DFT results

According to r2SCAN+rVV10, Cu2NS4 (space group C2/m, no. 12) has an atomic volume of 17.1 A^3/atom. At the r2SCAN+rVV10 level, magnesium zinc selenide (Mg3ZnSe4) (space group Pmn21, no. 31) shows an atomic volume of 25.1 A^3/atom. At the r²SCAN level, Ag3F2 (space group P63/mmc) shows an atomic volume of 14.5 A^3/atom. At the GGA-PBEsol level, lead titanium oxide (Pb3Ti4O12) (space group R-3, no. 148) shows an atomic volume of 13.6 A^3/atom. At the r²SCAN level, Mg2GeO4 (space group Fd-3m) shows an atomic volume of 10.0 A^3/atom. Measurements on it find a volume of 10.01 Å³/atom (diffraction). At the r²SCAN level, full-Heusler Co2HfGa shows an atomic volume of 13.6 A^3/atom. According to HSE, Ti3O3N2 (space group Cmc21, no. 36) has an atomic volume of 11.2 A^3/atom. At the r2SCAN+rVV10 level, KNaCdTe2 (space group Pnma) shows an atomic volume of 32.6 A^3/atom. According to r²SCAN, Ir (space group Pm-3n, no. 223) has an atomic volume of 14.8 A^3/atom. Experiment gives Ir (Fm-3m) a volume of 14.15 Å³/atom (diffraction). According to r²SCAN, lanthanum nickel aluminum sulfide (La3NiAlS7) (space group P63, no. 173) has an atomic volume of 22.7 A^3/atom. According to r²SCAN, the Ir-Zn-Al compound Ir8ZnAl7 (space group Pm-3m, no. 221) has an atomic volume of 13.4 A^3/atom. At the r²SCAN level, lead gallium niobium oxide (Pb2GaNbO6) (space group R3, no. 146) shows an atomic volume of 12.7 A^3/atom. According to r2SCAN+rVV10, α-MoO3 (space group Pnma) (no spin) has an atomic volume of 12.4 A^3/atom. In experiments on MoO3 (Pnma), the volume is 12.69 Å³/atom (diffraction). At the r²SCAN level, SrCaBN2Cl (space group P21/m, no. 11) shows an atomic volume of 19.1 A^3/atom. At the r²SCAN level, Li8Co8C32O31Se (space group R3m) shows an atomic volume of 17.3 A^3/atom. At the r²SCAN level, RhTc2O6 (space group P42/mnm) shows an atomic volume of 10.8 A^3/atom. At the r²SCAN level, Sc3ON2 (space group C2/m, no. 12) shows an atomic volume of 11.2 A^3/atom. At the GGA-PBEsol level, Ti5Nb3SnO (space group C2221) shows an atomic volume of 15.9 A^3/atom. At the r2SCAN+rVV10 level, the Ta-W-Bi compound Ta26W3Bi (space group P4/mmm, no. 123) shows an atomic volume of 17.9 A^3/atom. At the r²SCAN level, vanadium cobalt arsenide (VCoAs) (space group Pnma, no. 62) shows an atomic volume of 12.9 A^3/atom. According to GGA-PBEsol, Re5RuAl7 (space group P4/nmm) has an atomic volume of 13.9 A^3/atom. According to r²SCAN, MgZrSb (space group P4/nmm) has an atomic volume of 23.3 A^3/atom. At the r2SCAN+U level, NiGe2F6 (space group Pa-3) shows an atomic volume of 16.3 A^3/atom. At the GGA-PBEsol level, Pt3Si (space group Pnma) shows an atomic volume of 14.6 A^3/atom. At the r2SCAN+rVV10 level, Ba4N2I (space group P2/m, no. 10) shows an atomic volume of 34.1 A^3/atom. At the r²SCAN level, nickel aluminum phosphide (Ni5AlP) (space group P4/mmm, no. 123) shows an atomic volume of 11.3 A^3/atom. At the r²SCAN level, La2NF (space group R-3m, no. 166) shows an atomic volume of 18.3 A^3/atom. At the HSE06+D3 level, CdAlSbTe (space group R3m, no. 160) shows an atomic volume of 31.3 A^3/atom. According to r2SCAN+rVV10, RbIn3Mo12Te5S7 (space group Pm, no. 6) has an atomic volume of 23.1 A^3/atom. At the r²SCAN level, RuOs3P8 (space group P2/m) shows an atomic volume of 14.7 A^3/atom. According to r²SCAN, calcium rhodium hydride (Ca4Rh3H12) (space group Im-3m, no. 229) has an atomic volume of 10.1 A^3/atom. According to HSE, lithium calcium vanadium oxide (LiCa7V4O12) (space group P3m1, no. 156) has an atomic volume of 12.0 A^3/atom.